Simulation summary

trigonal ordered In0.5Ga0.5Bi [P3m1], cell parameters taken from InGaSb2 | DFT-r2SCAN | mean distance to the closest neighbouring atom 2.733 angstrom | average Bi-site bond length (4 nearest neighbors) 2.754 angstrom
Cs2PdTe2 [Immm] | DFT-r2SCAN | volumetric mass density 5.337 g cm⁻³ | mean distance to the closest neighbouring atom 3.145 angstrom | lattice parameter along the a axis 4.096 angstrom | b lattice parameter 8.430 angstrom | length of lattice vector c 11.31 angstrom | average Te-site bond length (2 nearest neighbors) 2.678 angstrom
GeSnSeTe [R-3m] | DFT-PBEsol | density of states N(E) averaged over approximately E_F ± 0.2 eV 0.019 states/eV per atom | Voigt–Reuss–Hill shear modulus 37.43 GPa | Young's modulus (Voigt–Reuss–Hill average) 91.73 GPa | c11 102.9 GPa | c12 23.25 GPa | c13 40.96 GPa
tetragonal Al2InLi3Se6 [I-4] | mBEEF (remark: doubtful: it includes the strain energy of another functional's geometry) | E_form -1.17 eV per atom
TiHfZr2 [P4/mmm] | DFT-HSE06 | E_form 0.14 eV per atom
triclinic Sn2PtPdS8 [P-1], biaxially strained by +2.4% in the (100) plane | rev-vdW-DF2 | average volume per atom 21.6 A^3/atom
ZnGa2GeN4 [Pmm2] | DFT-HSE06 | computed minimum direct band gap 1.796 eV; vs measured: ZnGa2GeN4 (alloy, P63mc): band gap = 3.02 eV
Ti4NbCo5 [P4/mmm] | DFT (LDA) | density of states N(E) averaged over approximately E_F ± 0.2 eV 1.441 states/eV per atom | maximum spin magnetic moment on a single atom 0.023 μ_B
Li2MgCdBiSb [Pmm2], +3.6% shear strain between [001] and [100] | DFT-r2SCAN | computed band gap 0.73 eV
Ca3GeO5 [P-43m] | SevenNet-l3i5 (machine-learned potential) (remark: without LO-TO splitting) | ω_max(Γ) 734 cm⁻¹
monoclinic Ca4P2ClBr [P2/m] | GAM | compression modulus 35 GPa
cubic Au5Sr [F-43m] | mBEEF | average volume per atom 20.1 A^3/atom; vs measured: Au5Sr (P6/mmm): volume = 21.10 Å³/atom (diffraction)
CsKHgO2 [I4mm] | AM05 | E_form -1.11 eV per atom
orthorhombic CrV5 [Cmmm] | DFT-r2SCAN | average volume per atom 12.9 A^3/atom
hexagonal TaLuP2 [P63/mmc] | DFT-PBEsol | E_form -1.17 eV per atom
monoclinic In2Na2S3Te [C2] | DFT-PBEsol | average volume per atom 28.4 A^3/atom
tetragonal SbAlO2S [P4mm] | DFT-HSE06 (remark: without LO-TO splitting) | ω_max(Γ) 603 cm⁻¹
WNi3 [I4/mmm] | DFT-r2SCAN | density of states N(E) averaged over approximately E_F ± 0.2 eV 0.645 states/eV per atom | average Fermi velocity 3.265 10⁵ m/s
trigonal Sn5Si7 [P3m1] | DFT-r2SCAN (remark: doubtful) | κ_ph ∥ c at 300 K 6.984 W m-1 K-1 | directionally averaged lattice thermal conductivity at 300 K without isotope scattering 18.90 W m-1 K-1
CaIrO3-type MgGeO3, (100)-plane biaxial strain: +1%, cell clamped out of plane | TPSS | computed band gap 2.47 eV; vs measured: unstrained MgGeO3 (Pbca): optical gap = 5.68 eV (polycrystal, 295 K, diffuse reflectance)
trigonal AlAgSe2 [P3m1], uniaxial strain ε = +1.5% along [1-100] | GW (G0W0 from HSE06) | computed band gap 2.21 eV; vs measured: unstrained AlAgSe2 (I-42d): band gap = 2.55 eV
BaAg2Si2 [I4/mmm], +1% biaxial strain in the (110) plane | optB88-vdW | average volume per atom 22.3 A^3/atom
tetragonal Zr2N [I41/amd], biaxially strained by +3% in the (001) plane | DFT-r2SCAN | lattice parameter along the a axis 4.658 angstrom | length of lattice vector c 9.410 angstrom | volumetric mass density 6.391 g cm⁻³ | mean distance to the closest neighbouring atom 2.206 angstrom | minimum distance from N to its nearest neighbors 2.206 angstrom | longest N–X distance (X = first-shell neighbor) 2.334 angstrom
In2Br5Cl [P1] | HSE06+D3 | computed band gap 3.95 eV